Simulation summary

* solid phase of SbBr₃, molecular crystal, space group Pnma: r2SCAN-D4//rev-vdW-DF2 (remark: the same calculation in rev-vdW-DF2 missed its lab check on differences between like compounds; the crystal's bond lengths may be wrong, to judge by measurements) sublimation energy at 0 K without ZPE 68.6 kJ/mol, sublimation enthalpy ΔH_sub at 298 K 63.8 kJ/mol, D4 vdW part of the vibrationless sublimation energy 36.7 kJ/mol
* gaseous CoMe⁻, quartet, anion of: methylcobalt: ωB97X-D3(BJ) (remark: a ground state's spin is unsure) zero-point energy 0.896 eV, ω_min (harmonic) 424 cm⁻¹, harmonic wavenumber of the highest-frequency mode 3054 cm⁻¹
* (Mg, Ta)-codoped w-AlN with Mg on 33.3% and Ta on 16.7% of cation sites, stress-free, one quasi-random Al24Mg16Ta8N48 cell, single domain: r2SCAN meta-GGA (remark: not checked against measurements; functionals disagree widely) piezoelectric tensor component e33 2.78 C m⁻²
* o-phase HfO₂(100) on an amorphous SiO₂ layer, mean line of the regular O atoms inside the amorphous SiO2 in a stack: PBEsol on HSE06 geometries (remark: one small model of the interface) std. dev. over atoms of the initial-state O 1s BE shift 0.16 eV
* orthorhombic OsB₂, axes a < c < b: r2SCAN meta-GGA lattice parameter a 2.876 angstrom, unit-cell parameter b 4.683 angstrom, lattice constant c 4.074 angstrom; vs measured: a = 2.873 Å (powder XRD, on the paper's own axes)
* α-quartz SiO2 (space group P3221), B on Si's site next to Sn on Si's site, charge 0, spin 1/2, about C1 symmetry, nucleus: Si with 4 O at 1.61 to 1.63 Å, 3.86 Å from the atom with the most spin: DD-PBE0 on HSE06 geometries (remark: the isotropic part lacks core polarization) ²⁹Si isotropic hyperfine coupling constant 1.25 MHz, axial spin-dipolar term b of the ²⁹Si A-tensor (A∥ = a_iso + 2b) -0.17 MHz
* gaseous P(CF3)3⁻, doublet, anion of: tris(trifluoromethyl)phosphine: ωB97X-D3(BJ) zero-point energy 1.139 eV
* the gas-phase ion-pair formation e⁻ + MoBr2(CO)4 → MoBr2(CO)3⁻ + CO⁺ + e⁻: B2GP-PLYP-D3(BJ)//ωB97X-D3(BJ) (remark: not checked against measurements) 0 K thermochemical limit for the reaction 11.67 eV
* non-crystalline In–Ga–Zn oxide with [In]:[Ga]:[Zn] = 1:3:6, O atom (bonded to 1 Ga and 3 Zn; 2.99 Å from the defect) at interstitial H (charge -1; as H on metal; nearest metals Zn at 1.7 Å, In at 1.9 Å, Zn at 2.8 Å, Zn at 2.9 Å and Zn at 3.2 Å): HSE06 on r2SCAN geometries (remark: such values missed their lab check; a learned potential made the glass; usually not the lowest form at this charge) NQCC C_Q for ¹⁷O 4.65 MHz
* amorphous indium-zinc oxide (1:1 In:Zn), In atom (bonded to 6 O; 2.69 Å from the defect) at interstitial H (charge +1; as a hydroxyl; nearest metals In at 2.5 Å, In at 2.7 Å, In at 2.7 Å, Zn at 2.8 Å and Zn at 2.9 Å): LAK on r2SCAN geometries (remark: such values missed their lab check, which had only other elements; a learned potential made the glass; includes a lasting rearrangement of the glass; the sign means little, as η is near 1) C_Q(¹¹⁵In) 152 MHz
* aqueous conversion of [MgF(OH)(H2O)4] (distorted octahedral, singlet) to [MgF(OH)(H2O)2] (tetrahedral, singlet), balanced by liquid water: LC-ωPBE-D3(BJ)/SMD//B3LYP-D4 with no outer waters (remark: not checked against measurements) standard Gibbs free energy change at 25 °C -10.0 kJ/mol
* gas-phase oxidative addition of H₂ to Pt(PF₃)₃ to form PtH₂(PF₃)₃: ωB97X-D3(BJ) molar entropy of the transition structure for elementary step 2 of 2 on the singlet PES relative to the separated reactants (298 K, 1 bar) -103.9 J/(mol K), ΔE_ZPE (separated reactants → transition state of singlet step 2 of 2) 7.3 kJ/mol
* clean (100) facet of TiN, ordered monolayer of the thiol C4H10S (R-SH → RS* + ½ H2, R = butyl), 3.74 molecules per nm², 1 per cell: BEEF-vdW on rev-vdW-DF2 geometries (remark: not checked against measurements) energy of reaction per attached molecule starting from the unfunctionalised substrate and the gas (negative if downhill) -1.03 eV, Φ_bare 3.15 eV
* MoBr₄* → MoBr₃* + Br* on the Mo/Si-terminated (110) surface of tetragonal MoSi₂: r2SCAN+rVV10//rev-vdW-DF2 (remark: this method puts whole depositions too far uphill) reaction energy with each species adsorbed separately 0.55 eV
* bare Mo(110), reaction Hf(NMe2)4 → Hf(NMe2)3* + NMe2* (Hf(NMe2)4 = tetrakis(dimethylamido)hafnium) at a full inhibitor layer of acetylacetone (enol) (bound by Hacac → C5H7O2* + ½ H2; 3.3 per nm²), less one molecule per cell,, 1.54 nm² cell, gas at 10 Pa: transition-state theory on r2SCAN+rVV10 (remark: not checked against measurements; an unconfirmed saddle; the product can fall back, so it assumes a further step that takes 1 s; with estimated vibrations) log10(net TOF / s⁻¹) at 150 °C, without competing reactions -10.4, log10(net TOF / s⁻¹) at 250 °C, without competing reactions -10.4, log10(net TOF / s⁻¹) at 350 °C, without competing reactions -11.7
* RuSi (space group Pm3̄m): DFT (PBEsol) lattice parameter a 2.911 angstrom; vs measured: a = 2.9 Å (α, CsCl type)